Lattice constant a: calculated and measured

### bismoclite (BiOCl)
| source | value | notes |
|---|---|---|
| experiment | 3.883 Å | tetragonal |
| experiment | 3.898 Å | tetragonal |
| PBE | 3.912 Å | calculated |

### hcp Tm
| source | value | notes |
|---|---|---|
| experiment | 3.53 Å | hcp (A3) |
| experiment | 3.54 Å | hcp, 298 K |
| experiment | 3.537 Å | hcp |
| experiment | 3.538 Å | hcp |
| r2SCAN | 3.526 Å | calculated |
| HSE06 | 3.551 Å | calculated |
| RPBE | 3.61 Å | calculated |
| r2SCAN0 | 3.543 Å | calculated |
| PBE | 3.561 Å | calculated |

### Lu2C3N6 (R-3c)
| source | value | notes |
|---|---|---|
| experiment | 6.267 Å | 293 K, diffraction |
| r2SCAN | 6.269 Å | calculated |
| HSE06 | 6.327 Å | calculated |

### hexagonal Li3P
| source | value | notes |
|---|---|---|
| experiment | 4.264 Å | Na3As type |
| PBE | 4.228 Å | calculated |
| HSE06 | 4.205 Å | calculated |
| PBEsol | 4.201 Å | calculated |